We ran PET-MAD-S 1.6 (machine-learned potential) on 2H-InAs (+1% [11-20] uniaxial strain) and found that its E_strained − E_unstrained is 0.646 meV atom⁻¹ and its uniaxial stress (tension positive) is 0.732 GPa.
We ran revTPSS on MgB2C2 [Pnnm] and found that its average volume per atom is 9 A^3/atom.
We ran PET-OMAD-S (machine-learned potential) on YGaO3 [R3c] and found that its Voigt–Reuss–Hill shear modulus is 62.56 GPa, its polycrystalline Young's modulus (Hill) is 162.9 GPa, its maximum phonon frequency at Γ (simulation cell) is 658.0 1/cm, its energy relative to the composition-weighted average of Ga2O3 and Y2O3 in their R-3c forms is 4.723 meV atom⁻¹, its Poisson's ratio (Hill) is 0.302 and its polycrystalline longitudinal sound velocity is 6.010 km/s.
When ZnTe [I4/m] is calculated with WC, the theoretical band gap E_g is 1.1 eV. As measured, ZnTe (zinc blende, F-43m) has a band gap of 2.25 eV.
When Sn4PbTe5 [C2/m] is calculated with r2SCAN, the theoretical minimum direct band gap is 0.291 eV.
We ran PBEsol on Rh5Sn [Cmmm] and found that its softest optical mode frequency at q = 0 (negative if unstable) is 119.5 1/cm.
We ran HSEsol on MnRh2Ga [Fm-3m] (+0.75% uniaxial strain along [001]) and found that its average volume per atom is 13 A^3/atom.
We ran HSE06 on GaAgBaGe2 [I-4m2] and found that its density of electronic states g(E) within roughly 0.2 eV on either side of the Fermi level is 0.245 states/eV per atom.
We ran r2SCAN on tetragonal YC2 (biaxially strained by -2% in the (001) plane) and found that its average volume per atom is 13 A^3/atom. Experimentally, unstrained YC2 (I4/mmm) has a volume of 13.95 Å³/atom (diffraction).
When Ga2AlP2N [Cm] is calculated with r2SCAN, the ⟨d_NN⟩ (N site, 4-fold coordination) is 2.013 Å.
We ran SevenNet-0 (machine-learned potential) on BiInO2 [P63/mmc] and found that its formation energy from the elements is -1.2 eV atom⁻¹.
When AgSr2LiO4 [P4/mmm] is calculated with r²SCAN+D4 (remark: doubtful), the static ε_r is 13.